Crystal, Symmetry, Case, Functional, Remark, Result, expt.
LaLuSe3, C2/m, -, DFT (r2SCAN), -, volume 28.5 Å³ per atom, -
α-Si3N4, P31c, -1.5% biaxial strain in the (0001) plane, GFN1-xTB (tight binding), -, calculated smallest direct gap 5.467 eV, "unstrained Si3N4 (P31c): optical gap 5.6 eV (powder, diffuse reflectance edge)"
Ge2Ga2Te5, "P-3m1, trigonal", -, r²SCAN+rVV10, -, energy of formation -0.13 eV per atom, -
AlB5As6, "Amm2, orthorhombic", pressurized to 1 GPa, PBE+D3(BJ), -, volume 18.0 Å³ per atom, -
Al2Sc5N7, "I-4m2, tetragonal", -, DFT (PBEsol), -, hole mass (harmonic mean over directions) 5.657 m_e, -
Hf5Al2C3, "R-3m, rhombohedral", (0001) in-plane biaxial strain of +1.5%, PET-OMAD-S (machine-learned potential), -, "energy relative to the unstrained cell 6.562 meV/atom; mean in-plane stress, positive in tension 4.507 GPa", -
CoMoSi4, "Cmmm, orthorhombic", -, DFT (PBE), -, density of states within about 0.2 eV of the Fermi level 0.586 states/eV per atom; spin polarisation near the Fermi level -3.47 %; largest spin moment on one atom 0.706 μB, -
HfZrSnS6, "P3m1, trigonal", "(0001) plane strained biaxially by +2.25%, remaining dimensions unchanged", HSE06@PBE, -, calculated band gap 1.84 eV, -
LaInSb, "I41md, tetragonal", pressurized to 1 GPa, DFT (PBE), -, lattice constant a 4.322 Å; lattice constant c 19.87 Å; density 6.721 g/cm³; mean distance to the nearest neighbour 3.042 Å; shortest distance from In to its first shell of neighbours 2.906 Å; longest distance from In to its first shell of neighbours 3.023 Å, -
ordered MoSSe0.5Te0.5, "P3m1, trigonal", -, DFT-LDA, -, volume 19.1 Å³ per atom, -
CdSeO4, Cmcm, +1.5% uniaxial strain along [100], DFT (r2SCAN), -, "energy relative to the unstrained cell 0.966 meV/atom; uniaxial stress, positive in tension 1.442 GPa", -
Ba3Si2, "P43212, tetragonal", -, DFT (r2SCAN), doubtful, mean electron mass 1.28 electron masses, -
GeSi4C5, I-4, -, PET-OMat-S (machine-learned potential), -, lowest optical phonon at the zone centre (negative if imaginary) 274.6 cm⁻¹, -
α-Bi2SeO5, "Aem2, orthorhombic", (100) in-plane biaxial strain of -4.5%, r²SCAN+D4, -, mean electron mass 0.67 electron masses, -
ordered Hf0.5Zr0.5O2, "R-3m, rhombohedral", -, optB86b-vdW, -, mean electron mass 0.89 electron masses, -
ordered GaTe0.5Se0.5, "P-6m2, hexagonal", -, PBE+D3(BJ), -, shear modulus (Hill average) 17.79 GPa; Young's modulus (Hill average) 44.41 GPa; elastic constant C11 80.72 GPa; elastic constant C12 21.23 GPa; elastic constant C13 10.93 GPa, -
rocksalt hafnium carbide, "Fm-3m, cubic", -, DFT (PBEsol), -, density of states within about 0.2 eV of the Fermi level 0.144 states/eV per atom; shear modulus (Hill average) 193.4 GPa; Young's modulus (Hill average) 463.1 GPa; elastic constant C11 555.3 GPa; elastic constant C12 104.3 GPa; elastic constant C44 174.6 GPa, "shear modulus 179 GPa (ceramic, 298 K, self-bonded sintered compact), Young's modulus 400 GPa (293 K), C11 500 GPa (B1 NaCl, 298 K), C12 114 GPa (B1 NaCl, 298 K), C44 180 GPa (B1 NaCl, 298 K)"
PbRuO4, "P-421m, tetragonal", (100) in-plane biaxial strain of -2%, DFT (PBEsol), -, "energy relative to the unstrained cell 4.817 meV/atom; mean in-plane stress, positive in tension -3.130 GPa", -
Ta3Mo2CrN6, "P3m1, trigonal", -, DFT (PBEsol), -, volume 9.9 Å³ per atom, -
ordered Zn0.25Hg0.75Se0.125S0.125Te0.75, "R3m, rhombohedral", -, PET-OMat-S (machine-learned potential), -, bulk modulus 37 GPa, -
ordered Ge0.5Si0.5O2, "Cmmm, orthorhombic", +2% [010] uniaxial strain, DFT (PBE), -, volume 9.0 Å³ per atom, -
ordered Zr0.25Ti0.75Si0.5Ge0.5, "Pm, monoclinic", -, revPBE, doubtful: it includes the strain energy of another functional's geometry, energy of formation -0.65 eV per atom, -
vanadium oxytrifluoride, "P21/c, monoclinic", -, PET-OMat-S+D3(BJ) (machine-learned potential), -, volume 13.8 Å³ per atom, "volume 13.02 Å³/atom (183 K, diffraction)"
ordered Sn0.5Ge0.25Si0.25Te2, "Pmmm, orthorhombic", -, DFT (r2SCAN), -, density of states within about 0.4 eV of the Fermi level 0.678 states/eV per atom, -